When cubic Zn3Li2Te4 [P-43m, #215] ((111) biaxial strain, ε = -0.8%) is calculated with PET-MAD-S 1.6 (machine-learned potential), the volume is 26.3 Å³/atom.
When hexagonal ordered Sn0.75Si0.25 [P6_3mc, #186] is calculated with DFT (PBE), the volume is 32.2 Å³/atom.
When cubic Pt3Nb [Pm-3m, #221] is calculated with DFT (r2SCAN), the volume is 15.7 Å³/atom. Experimentally, Pt3Nb (P21/m) has a volume of 15.35 Å³/atom (diffraction).
We ran DFT (PBE) on rhombohedral SrBaNCl [R3m, #160] and found that its volume is 26.4 Å³/atom.
We ran PBE+U on cubic Bi12Os4Eu [Im-3, #204] and found that its volume is 28.1 Å³/atom.
We ran DFT (r2SCAN) on monoclinic Sn4Cu3Au4Pd [C2/m, #12] (pressure: 6 GPa) and found that its volume is 17.4 Å³/atom.
We ran DFT (PBEsol) on orthorhombic NbTi3N4 [Cmmm, #65] and found that its volume is 9.6 Å³/atom.
When trigonal Sn2ZnNi [P-3m1, #164] is calculated with DFT (PBEsol), the volume is 18.7 Å³/atom.